First-principles data

With r²SCAN, we obtain for K2AgCoH6 (P-3m1) a cell volume per atom of 13.8 Å³ per atom.
Calculations on tetragonal Au4Pt5 (I4/mmm) with GGA-PBEsol yield a cell volume per atom of 15.9 Å³ per atom.
With r²SCAN, we obtain for tetragonal NbTaTe8 (P422) a cell volume per atom of 30.3 Å³ per atom.
In the lab, SnO2 (P42/mnm) shows a volume of 11.92 Å³/atom (diffraction). With r²SCAN, we obtain for pyrite-type SnO2 (Pa-3) a cell volume per atom of 11.1 Å³ per atom.
Calculations on trigonal BInSb2 (P3m1) with GGA-PBEsol yield a cell volume per atom of 25.3 Å³ per atom.
Calculations on tetragonal Al3Co2Cu (P4/mmm) with r²SCAN yield a cell volume per atom of 11.8 Å³ per atom.
With GGA-PBEsol, we obtain for hexagonal AlAs2Hf6 (P-62m) a cell volume per atom of 19.0 Å³ per atom.
With MACE-MPA-0 (machine-learned potential), we obtain for tetragonal Cr2MoW3 (P4/mmm) a cell volume per atom of 14.5 Å³ per atom.
Calculations on TiNb5Mo4Co2 (I4mm) with HSE yield a cell volume per atom of 15.6 Å³ per atom.
With MACE-MPA-0+D3(BJ) (machine-learned potential), we obtain for orthorhombic GaInS3 (Cmc2_1) a cell volume per atom of 22.0 Å³ per atom.
With HSE, we obtain for orthorhombic CGaTi3 (Cmcm) a cell volume per atom of 13.9 Å³ per atom.
Calculations on orthorhombic CdCu2S2SiTe2 (Fmm2) with HSE yield a cell volume per atom of 23.6 Å³ per atom.
With MACE-MPA-0 (machine-learned potential), we obtain for monoclinic AuPd3Sn (C2/c) a cell volume per atom of 16.9 Å³ per atom.
Calculations on tetragonal AsSiTe2Zr2 (P-4m2) with rev-vdW-DF2 yield a cell volume per atom of 22.9 Å³ per atom.
With DFT-LDA, we obtain for monoclinic STe2Zr (P2_1/m) a cell volume per atom of 24.6 Å³ per atom.
With GGA-PBEsol, we obtain for rhombohedral Au4CuMg2Sn (R-3m) a cell volume per atom of 17.2 Å³ per atom.
Calculations on tetragonal La2PoTe (P4/mmm) with HSEsol yield a cell volume per atom of 33.9 Å³ per atom.
Calculations on monoclinic Au4FeMnPd3 (Cm) with r²SCAN yield a cell volume per atom of 15.8 Å³ per atom.
Calculations on orthorhombic Ag3CuSi4Zr2 (C222) with PET-OMAD-S (machine-learned potential) yield a cell volume per atom of 16.0 Å³ per atom.
Calculations on tetragonal Cu3PdPt2 (P4/mmm) with r²SCAN yield a cell volume per atom of 13.4 Å³ per atom.
With GGA-PBEsol, we obtain for Sr2Ca2Sn3PbTe8 (C2/m) a cell volume per atom of 33.0 Å³ per atom.
Calculations on tetragonal Hf2In5 (P4/mbm) with MACE-MPA-0 (machine-learned potential) yield a cell volume per atom of 23.7 Å³ per atom.
When In (I4/mmm) is measured, the volume is 25.49 Å³/atom (diffraction). Calculations on body-centered tetragonal In with r2SCAN+D3(BJ) yield a cell volume per atom of 25.6 Å³ per atom.
Calculations on tetragonal Ni2PdSc3 (P4/mmm) with GGA-PBEsol yield a cell volume per atom of 16.0 Å³ per atom.
With MACE-MPA-0 (machine-learned potential), we obtain for orthorhombic Ge2NiRuSr (F222) a cell volume per atom of 19.0 Å³ per atom.
With PET-OMat-S (machine-learned potential), we obtain for tetragonal CaFeNP (P4/nmm) a cell volume per atom of 13.6 Å³ per atom.
Calculations on tetragonal CoMn3 (P4/mmm) with SevenNet-l3i5 (machine-learned potential) (remark: doubtful: it relaxed to a cell whose proportions differ from the given one's by over 8%) yield a cell volume per atom of 10.9 Å³ per atom.
With r²SCAN, we obtain for trigonal BaH3N3Sr5 (P31m) a cell volume per atom of 20.2 Å³ per atom.
With HSE, we obtain for monoclinic KRbSbScTe4 (P2/m) a cell volume per atom of 35.0 Å³ per atom.
Calculations on Cu4ScInAl2S4Se4 (C2) with PET-OMat-S (machine-learned potential) yield a cell volume per atom of 21.7 Å³ per atom.
As measured, Ca2N2Zn (I4/mmm) has a volume of 16.26 Å³/atom (diffraction). Calculations on tetragonal Ca2N2Zn (I4/mmm) with SevenNet-l3i5 (machine-learned potential) yield a cell volume per atom of 16.4 Å³ per atom.
Calculations on ScNi2Sb (P63/mmc) with GGA-PBEsol yield a cell volume per atom of 15.4 Å³ per atom.